Computed values

r2SCAN+rVV10 gives Rb2NaTaS4 (C2) a magnetic moment of 0.00 μB/atom.
r2SCAN gives AgMn3CrSe5 (R3m) a calculated band gap of 0.19 eV.
r2SCAN+U gives Ni2MnO4 (C2/m) a largest atomic moment of 2.81 μB, a magnetisation of 0.00 T and a lead of parallel spins over the best other order of -18.3 meV per magnetic atom.
r2SCAN+rVV10 gives Mn2O3 (Fdd2) a volume of 9.8 Å³/atom. As measured, Mn2O3 (Ia-3) has a volume of 10.48 Å³/atom (diffraction).
r2SCAN+U gives NaPdCrF6 (R3) a volume of 13.6 Å³/atom.
HSE06 predicts that In2NF3 (I-42d) has a magnetic moment of 0.00 μB/atom.
r2SCAN+U predicts that Rb2CaNiF6 (P4/mmm) has a magnetic moment of 0.00 μB/atom.
optB86b-vdW gives PbSnF6 (R-3) a formation energy of -2.55 eV/atom.
r2SCAN+rVV10 predicts that hawleyite (CdS) has a bulk modulus of 63 GPa. Experimentally, CdS (wurtzite, P63mc) has a bulk modulus of 62 GPa (298 K).
r2SCAN predicts that PbHgF4 (R-3m) has a shear modulus of 18 GPa and a Young's modulus of 52 GPa.
r2SCAN gives CrB-type ZrPd a bulk modulus of 147 GPa.
r2SCAN+rVV10 predicts that KNiO2 (Cmcm) has a volume of 16.7 Å³/atom.
r2SCAN predicts that Cu2NiO3 (C2/c) has a formation energy of -0.85 eV/atom.
r2SCAN predicts that SrNi2AcO6 (Fm-3m) has a largest atomic moment of 0.78 μB, a magnetisation of 0.11 T, a size of the spin polarisation at Fermi level of 50 % and a lead of parallel spins over the best other order of 48 meV per magnetic atom.
r2SCAN+rVV10 predicts that Ca2Y2S5 (P4/m) has a formation energy of -2.38 eV/atom.
PBE gives LaRhSn2 (Cmcm) a density of 8.29 g/cm³, an energy above competing phases of 14 meV/atom, a cohesive energy of 4.83 eV/atom and a states at Fermi level of 0.40 per eV per atom.
r2SCAN gives SrRh4BiAs2 (P4/mmm) a density of 9.00 g/cm³, an energy above competing phases of 63 meV/atom, a cohesive energy of 4.53 eV/atom and a states at Fermi level of 0.40 per eV per atom.
r2SCAN predicts that TmMg4Ir4 (I4/m) has a volume of 17.2 Å³/atom.
PBE predicts that Ti3MoC2Se2 (P21/m) has a formation energy of -0.84 eV/atom.
r2SCAN+U predicts that FeOF (Pbca) has a density of 4.42 g/cm³ and an energy above competing phases of -1 meV/atom. Measurements on FeOF (rutile, P42/mnm) find a density of 4.58 g/cm³ (X-ray density, X-ray cell).
r2SCANh predicts that Lu2MgTiO6 (Cm) has a calculated least direct gap of 3.15 eV, a density of 7.11 g/cm³ and an energy above competing phases of 29 meV/atom.
r2SCAN+rVV10 gives K2W3Mo3Se6 (P-6) a volume of 22.7 Å³/atom.
r2SCAN predicts that LuRu (Pm-3m) has a bulk modulus of 136 GPa.
PBE predicts that NaCaP (P4/nmm) has a density of 1.82 g/cm³ and a cohesive energy of 2.88 eV/atom.